Computed values

Formula  Space group  System  Functional  Remark  Result  measured
LaSbSr₃Te₃  P4/mmm  (210) surface  r2SCAN+rVV10  -  surface energy 0.64 J/m2  -
KSc₁₇Se₂₅  Cm  -  DFT (r2SCAN)  -  volume 26.3 Å³/atom  -
AgCuSnTe₄Zn  I4̄  (211) surface  r2SCAN+rVV10  -  surface energy 0.47 J/m2  -
Fe₁₅GdLuO₄₈Si₁₅  P1  -  r2SCAN+U  the magnetic order is undecided  magnetic moment 0.36 μB/atom  -
O₁₇W₆  P2/m  -  DFT (r2SCAN)  -  shear modulus 76 GPa; Young's modulus 198 GPa  -
AgAu₂InO₆Sc₂  C2/m  -  HSEsol  -  volume 13.8 Å³/atom  -
ordered Cd₀.₅Zn₀.₅Se  P4̄m2  -  r2SCAN+rVV10  -  elongation of the equilibrium shape 1; flatness of the equilibrium shape 1.02; share of the equilibrium shape on its main form of face 67 %; mean surface energy of the equilibrium shape 0.50 J/m²; formation energy of a 5 nm particle -0.659 eV per atom; sphericity of the equilibrium shape 0.91  -
ScIn7O12  R3  -  DFT (r2SCAN)  -  formation energy -2.07 eV/atom  -
AlLiO₂  Pna2₁  -  DFT (r2SCAN)  -  volume 10.1 Å³/atom  AlLiO2 (P41212): volume = 10.43 Å³/atom (345 K, diffraction)
Ta6V13WS38  P-3  -  DFT (r2SCAN)  -  formation energy -1.11 eV/atom  -
NiSbZr  Pnma  -  DFT (r2SCAN)  -  volume 17.8 Å³/atom  -
ordered Ba₁.₅Sr₀.₅CaMoO₆  P4̄m2  (113) surface  DFT (r2SCAN)  -  surface energy 1.03 J/m2  -
Mn5Rh4Au4Sn  Cmmm  -  DFT (r2SCAN)  -  bulk modulus 155 GPa  -
K₃OSb  Cm  -  hybrid DFT (HSE06)  -  calculated least direct gap 1.67 eV  -
AgAsCu₂S₄  I4̄  -  HSE06+D3  -  calculated band gap 1.29 eV  -
O₇Ta₂Zn₂  C2/m  -  r2SCANh  -  formation energy -2.50 eV/atom  -
Ac₃AsSe₃  R3c  (134̄1) surface  DFT (r2SCAN)  -  surface energy 0.82 J/m2  -
CdBeSe2  Pna21  -  DFT (r2SCAN)  -  formation energy -0.83 eV/atom  -
Ba₇O₂₄Sn₉  R3m  -  DFT (r2SCAN)  -  formation energy -2.33 eV/atom  -
CoCuGa₆Ni₂  P3m1  (011̄2) surface  DFT (r2SCAN)  on the second side of (01−12), O next to Ga, H to Co  barrier to splitting gaseous H2O in r2SCAN 0.13 eV; barrier to splitting adsorbed H2O in r2SCAN 0.59 eV; transition-state energy for splitting H2O in r2SCAN 0.13 eV  -
AgK₂Sb  Cmcm  -  r2SCAN+rVV10  -  density 3.83 g/cm³; energy above competing phases -25 meV/atom; cohesive energy 2.43 eV/atom  -
O₆PbTi₂  C2/m  -  r2SCAN+U  -  density 6.09 g/cm³; energy above competing phases 19 meV/atom  -
As₂O₆Sn  P3̄1m  -  DFT (r2SCAN)  -  magnetic moment 0.00 μB/atom  -
CsN₅Y₂Zr₂  R3̄m  -  DFT (r2SCAN)  -  formation energy -1.65 eV/atom  -
ordered In₀.₂Ga₀.₈As₀.₉P₀.₁  P1  -  r2SCAN+rVV10  -  volume 23.2 Å³/atom  -
pyrochlore Ge₂In₂O₇  -  -  hybrid DFT (HSE06)  -  calculated least direct gap 3.16 eV; calculated band gap with spin-orbit coupling 3.14 eV  Ge2In2O7 (C2/m): band gap = 4.43 eV
NdOSbZn  P4/nmm  -  HSEsol  -  volume 20.2 Å³/atom  -
Al₂As₄GeZn  I4̄2m  -  DFT (r2SCAN)  -  formation energy -0.42 eV/atom  -
CsSbSr  P4/nmm  -  r2SCAN+rVV10  -  volume 47.2 Å³/atom  -
C40 VSi2  P6422  -  DFT-PBEsol  -  magnetic moment 0.00 μB/atom  -
Sn3NbOF11  P1  -  derived from HSE06, and from the study of self-trapping (r2SCAN, with the carrier's self-interaction removed), with any spin-orbit correction  -  calculated band gap, with any spin-orbit shift, less the depth of the self-trapped hole's level 1.02 eV  -
AgBi₂O₁₀TaTe₂  P1̄  -  hybrid DFT (HSE06)  -  calculated band gap 3.41 eV  -